Computed values

formula  symmetry  system  method  remark  result  expt.
rutile SnO₂  -  -  PET-OMat-S+D3(BJ) (machine-learned potential)  -  volume per atom 12.4 A^3/atom  volume 11.92 Å³/atom (diffraction)
BiTiO3  R3m  -  AM05  doubtful: it includes the strain energy of another functional's geometry  E_f -2.07 eV atom⁻¹  -
Ca₄Bi₂PN  Amm2  -  DFT-PBEsol  -  volume per atom 25.8 A^3/atom  -
InS  P-6m2  on the lattice of InSe  r²SCAN+rVV10  -  calculated minimum direct energy gap 0.843 eV  unstrained InS (Pnnm): smallest direct gap 2.44 eV (single crystal, 300 K, optical measurements)
Sn2Pb3Ge5  I-4m2  -  RPBE  -  density of states within about 0.2 eV of the Fermi energy 0.128 states/eV per atom  -
WSiC₂  P3m1  -  PET-OMat-S (machine-learned potential)  -  bulk modulus K 217 GPa  -
Al2O3  R-3c  on the lattice of Ga2O3  DFT-PBE  -  average nearest-neighbor distance ⟨d_NN⟩ 1.971 angstrom; mean bond length between the Al site and its 6 nearest neighbours 2.027 angstrom  -
4H-Ag  -  -  r²SCAN+rVV10  -  volume per atom 17.0 A^3/atom  volume 18.04 Å³/atom (diffraction)
fluorite HfO₂  -  -  PET-OMat-S (machine-learned potential)  without LO-TO splitting  maximum zone-center phonon frequency (no LO-TO splitting) 569 cm^-1  HfO2 (P21/c): highest zone-centre phonon 773 cm⁻¹ (Raman scattering)
TiMoAl₆  P4/mmm  -  PET-OMAD-S (machine-learned potential)  -  volume per atom 15.1 A^3/atom  -
Ba₃ZnP₂O  P4/mmm  -  DFT-PBE  -  density 4.180 g cm⁻³; cell length a 4.590 angstrom; c-axis lattice parameter 10.47 angstrom; mean bond length between the O site and its 6 nearest neighbours 3.032 angstrom  -
TaNb3Co8  P-4m2  -2% biaxial strain in the (001) plane  DFT-PBE  -  calculated energy band gap 0.00 eV  -
TaAl  P4/mmm  -1% uniaxial strain along [001]  PET-OMat-S (machine-learned potential)  -  frequency of the lowest Γ-point optical mode (negative values denote imaginary frequencies) 221.1 cm^-1  -
GaVC₂  P3m1  +4.5% uniaxial strain along [0001]  DFT-PBEsol  -  uniaxial stress (tension positive) 1.987 GPa  -
half-Heusler NbCoSn  -  +1.5% biaxial strain in the (001) plane  GW (G0W0 from PBE)  -  calculated minimum direct energy gap 1.515 eV  -
MoVS₂Se₂  P3m1  -3% biaxial strain in the (0001) plane  PBE+D3(BJ)  -  cell length a 3.118 angstrom; c-axis lattice parameter 12.30 angstrom; density 5.916 g cm⁻³; average nearest-neighbor distance ⟨d_NN⟩ 2.395 angstrom; shortest S–X distance (X in the first shell) 2.314 angstrom; largest S–ligand distance in the first coordination shell 2.384 angstrom  -
ReTe₂  Pnma  -  DFT (LDA)  -  density of states within about 0.4 eV of the Fermi energy 0.560 states/eV per atom  -
ordered CdSe₀.₅S₀.₅  Pmn2₁  -  HSE06@PBE  -  calculated energy band gap 1.45 eV  -
zinc-blende ZnS  -  -1% biaxial strain in the (111) plane  CHGNet 0.3.0 (machine-learned potential)  -  volume per atom 20.0 A^3/atom  unstrained ZnS (F-43m): volume 19.84 Å³/atom (diffraction)
Y₂TaNbO₈  Immm  -  DFT-PBEsol  -  calculated minimum direct energy gap 2.430 eV  -
Mg₃Zn₄O₇  R3m  R3m order with 43% unlike pairs  rigid-ion Morse (force field)  -  volume per atom 11.8 A^3/atom  -
Co₂Ir  I4/mmm  -  DFT-PBE  not the ground state; doubtful  c-axis lattice parameter 10.59 angstrom  -
TiVO₄  Cmmm  -2.4% biaxial strain in the (100) plane  DFT-r2SCAN  -  magnetization M 0.17 μ_B/atom  -
ordered Cd₀.₂₅Zn₀.₇₅Se  P-43m  -  GLLB-SC  -  calculated minimum direct energy gap 2.017 eV  Cd0.25Zn0.75Se (alloy, F-43m): band gap 2.46 eV (film, 15 K, photoluminescence)